Task: estimate the PBEsol result for HfO8TiW2 (No. 65).
Answer: V/N 11.3 Å³/atom

Task: estimate the PET-MAD-S 1.6 (machine-learned potential) result for BaCa2F6 (Immm).
Answer: V/N 15.5 Å³/atom

Q: What does AM05 give for Al2Se5 (I4/m)?
A: The V/N is 24.4 Å³/atom.

Task: estimate the HSE06 result for Au4Y (No. 139).
Answer: V/N 20.4 Å³/atom

Task: estimate the PBEsol result for LaInSe2 (Pmn21).
Answer: V/N 25.8 Å³/atom

Task: estimate the r²SCAN50 result for In5NP2As2 (R3m).
Answer: V/N 23.7 Å³/atom

Task: estimate the PET-OMat-S (machine-learned potential) result for D022 vanadium trialuminide.
Answer: V/N 14.7 Å³/atom

Experimentally, ScN (Fm-3m) has a volume of 11.39 Å³/atom (diffraction).
Task: estimate the HSE06 result for zinc-blende ScN (F-43m).
Answer: V/N 14.4 Å³/atom